Calculated properties

r²SCAN predicts that a neutral vacant phosphorus site (VP) in orthorhombic Ga₄PAs₃ [Amm2, orthorhombic] (32-site supercell) (remark: doubtful: the moment doesn't fit the electron count, so bands are partly filled on this k-mesh) has a computed ε(lowest unoccupied) − ε(highest occupied) of 0.000 eV.

DFT-LDA gives a neutral vacant gallium site (VGa) (next to 1 As and 3 Sb) in monoclinic InGa₄AsSb₄ [Cm, monoclinic] (30-site supercell) a computed ε(lowest unoccupied) − ε(highest occupied) of 0.000 eV.

HSE gives Sb substituting for Sn in CoB2SnO6 [R-3] (1 in 4) a computed ε(lowest unoccupied) − ε(highest occupied) of 1.171 eV, a total spin moment per cell of 11 μB and a maximum atom-resolved spin moment of 2.727 μB.

HSE predicts that a neutral vacant silicon site (VSi) in tetragonal Ge₁₁Si [P4̄m2, tetragonal] (48-site supercell) has a computed ε(lowest unoccupied) − ε(highest occupied) of 0.000 eV.

RS-DDH gives Te substituting for Cl (site 2 of 2) in Rb4AuICl2 [P2/m] (1 in 8) a computed ε(lowest unoccupied) − ε(highest occupied) of 2.713 eV, a total spin moment per cell of 1 μB and a maximum atom-resolved spin moment of 0.785 μB.

GGA-PBEsol predicts that a neutral vacant sulfur site (VS) (site 1 of 3) in hexagonal Ho₃CuSiS₇ [P6₃, hexagonal] (24-site supercell) has a computed ε(lowest unoccupied) − ε(highest occupied) of 0.000 eV.

vdW-DF3-opt2 gives a neutral vacant arsenic site (VAs) (9-fold site) in triclinic Zr₂TiPdNi₃As₄ [P1, triclinic] (33-site supercell) a computed ε(lowest unoccupied) − ε(highest occupied) of 0.000 eV.

HSE gives a neutral Sn vacancy (site 5 of 5) in Sn5Ge3Si4 [P3m1] (36-atom cell) a computed ε(lowest unoccupied) − ε(highest occupied) of 0.000 eV.

vdW-DF3-opt1 gives monoclinic In₂B₂PAs₃ [Cm, monoclinic] a computed ε(lowest unoccupied) − ε(highest occupied) of 0.052 eV.

TASK gives a neutral vacant gallium site (VGa) (site 2 of 3) in rhombohedral InGa₃Al₃P₇ [R3m, rhombohedral] (42-site supercell) a computed ε(lowest unoccupied) − ε(highest occupied) of 0.000 eV.

DD-PBE0 gives K2PdF4 [P4/mmm] a computed ε(lowest unoccupied) − ε(highest occupied) of 6.893 eV.

r2SCAN+D3(BJ)-ATM predicts that rhenium incorporated on the mercury sublattice (ReHg) in wurtz-stannite Cu₂HgSiS₄ (1 out of 4) has a computed ε(lowest unoccupied) − ε(highest occupied) of 0.173 eV.

DD-RSH-CAM gives ruthenium incorporated on the aluminum sublattice (RuAl) in double perovskite strontium aluminum niobate (1 out of 4) a computed ε(lowest unoccupied) − ε(highest occupied) of 2.983 eV, a total spin moment per cell of 1 μB and a maximum atom-resolved spin moment of 0.872 μB.

HSE gives zinc incorporated on the magnesium sublattice (ZnMg) in tetragonal CaMgP [I4/mmm, tetragonal] (1 out of 10) a computed ε(lowest unoccupied) − ε(highest occupied) of 0.110 eV.

HSE gives Cu3Nb2O8 [P-1] (remark: not the ground state) a computed ε(lowest unoccupied) − ε(highest occupied) of 2.868 eV and a maximum atom-resolved spin moment of 0.761 μB. Measurements on it find an ordered moment of 0.69 μB (triclinic, polar helicoidal magnetic phase, powder, for Cu, 1.6 K).

HISS gives chlorine incorporated on the selenium sublattice (ClSe) in a sheet of TeSe₂ (1 out of 24) a computed ε(lowest unoccupied) − ε(highest occupied) of 1.234 eV, a total spin moment per cell of 1 μB and a maximum atom-resolved spin moment of 0.532 μB.

HSE predicts that a neutral vacant zinc site (VZn) (site 2 of 5) in monoclinic CdZn₅S₅Se [Cm, monoclinic] (36-site supercell) (remark: doubtful: the run may have ended in a false, metastable or unconverged electronic or spin state) has a computed ε(lowest unoccupied) − ε(highest occupied) of 0.000 eV.

HSE gives vanadium incorporated on the copper sublattice in anti-ReO3 copper nitride (1 out of 24) (remark: doubtful: the moment doesn't fit the electron count, so bands are partly filled on this k-mesh) a computed ε(lowest unoccupied) − ε(highest occupied) of 0.000 eV, a total spin moment per cell of 2.5 μB and a maximum atom-resolved spin moment of 2.102 μB.

HSE06+D3(BJ) predicts that tin incorporated on the indium sublattice (SnIn) (site 2 of 3) in rhombohedral In₃GaSe₄ [R3m, rhombohedral] (1 out of 12) has a computed ε(lowest unoccupied) − ε(highest occupied) of 0.000 eV.

r2SCANh gives gold incorporated on the mercury sublattice (AuHg) (site 3 of 3) in monoclinic Hg₃Zn₃SeTe₅ [Pm, monoclinic] (1 out of 6) a computed ε(lowest unoccupied) − ε(highest occupied) of 0.000 eV.

HSE gives tungsten incorporated on the niobium sublattice (WNb) in cubic Nb₃Al₂C [P4₁32, cubic] (1 out of 12) a computed ε(lowest unoccupied) − ε(highest occupied) of 0.000 eV.

rev-vdW-DF2 gives niobium incorporated on the tin sublattice (NbSn) (site 1 of 2) in trigonal HfSn₂PtSe₈ [P3m1, trigonal] (1 out of 6) a computed ε(lowest unoccupied) − ε(highest occupied) of 0.000 eV.

GGA-PBEsol gives orthorhombic manganese selenide [Pmm2, orthorhombic] a computed ε(lowest unoccupied) − ε(highest occupied) of 0.147 eV.

DD-PBE0 gives potassium incorporated on the strontium sublattice (K_{Sr}) in monoclinic strontium metavanadate [C2/m, monoclinic] (1 out of 6) (remark: doubtful: the k-mesh, or the interpolation on it, may be too coarse) a computed ε(lowest unoccupied) − ε(highest occupied) of 0.474 eV.

HSE predicts that rhombohedral Sr₃CoPtO₆ [R3̄c, rhombohedral] has a computed ε(lowest unoccupied) − ε(highest occupied) of 3.741 eV and a maximum atom-resolved spin moment of 2.696 μB.

GGA-PBEsol gives a neutral vacant selenium site (VSe) (site 2 of 2) in monoclinic Ge₇S₂Se₂Te₃ [Cm, monoclinic] (56-site supercell) a computed ε(lowest unoccupied) − ε(highest occupied) of 0.070 eV.

HSE predicts that a neutral vacant tin site (VSn) (6-fold site) in monoclinic MgZnSnO₄ [Cm, monoclinic] (28-site supercell) has a computed ε(lowest unoccupied) − ε(highest occupied) of 0.085 eV, a total spin moment per cell of 4 μB and a maximum atom-resolved spin moment of 0.716 μB.

GGA-PBEsol gives zinc incorporated on the gallium sublattice (ZnGa) (site 2 of 2) in orthorhombic InGa₄As₂Sb₃ [F222, orthorhombic] (1 out of 12) a computed ε(lowest unoccupied) − ε(highest occupied) of 0.000 eV.

GGA-PBEsol predicts that copper incorporated on the mercury sublattice (CuHg) (site 1 of 3) in monoclinic Cd₅Hg₃Te₈ [Cm, monoclinic] (1 out of 6) has a computed ε(lowest unoccupied) − ε(highest occupied) of 0.000 eV.

GGA-PBEsol gives tetragonal In₇GaAs₈ [I4̄m2, tetragonal] a computed ε(lowest unoccupied) − ε(highest occupied) of 0.022 eV.

optB88-vdW gives Ga substituting for Cd in CdZn7O8 [P3m1] (1 in 4) a computed ε(lowest unoccupied) − ε(highest occupied) of 0.000 eV.

HSE predicts that bismuth incorporated on the tungsten sublattice (BiW) (site 1 of 3) in hexagonal W₂SeTe₃ [P6̄m2, hexagonal] (1 out of 12) (remark: doubtful: a missing or small moment may come from starting with too little spin, or none) has a computed ε(lowest unoccupied) − ε(highest occupied) of 0.000 eV, a total spin moment per cell of 0.000 μB and a maximum atom-resolved spin moment of 0.000 μB.